Simulation summary

## Pd3Ru (Pm-3m)
PBEsol results
bulk modulus: 238 GPa

## BaS6Ta2 (C2/m)
PET-OMat-S (machine-learned potential) results
bulk modulus: 43 GPa

## NiAs-type niobium monosulfide (P63/mmc)
r2SCAN results
bulk modulus: 187 GPa

## CsLiS2Zn (I-4m2)
PBEsol results
bulk modulus: 34 GPa

## Al4As3In2Sb3 (P3m1)
PET-OMAD-S+D3(BJ) (machine-learned potential) results
bulk modulus: 57 GPa

## rock-salt LaN (Fm-3m)
PBEsol results
bulk modulus: 129 GPa
measured: bulk modulus = 135.5 GPa (powder, high-pressure XRD)

## As3B5PSb (R3m)
PBEsol results
bulk modulus: 136 GPa

## AgHg2InS4 (Pmn21)
MACE-MPA-0+D3(BJ) (machine-learned potential) results
bulk modulus: 53 GPa

## Al2HfMgO6 (R3)
r2SCAN results
bulk modulus: 200 GPa

## Cl4I2TeTl2 (I4/m)
vdW-DF3-opt1 results
bulk modulus: 19 GPa

## GaIn5P3Sb3 (P3m1)
PET-MAD-S 1.6 (machine-learned potential) results
bulk modulus: 53 GPa

## As4Co4Y3 (Immm)
PET-OMat-S (machine-learned potential) results
bulk modulus: 111 GPa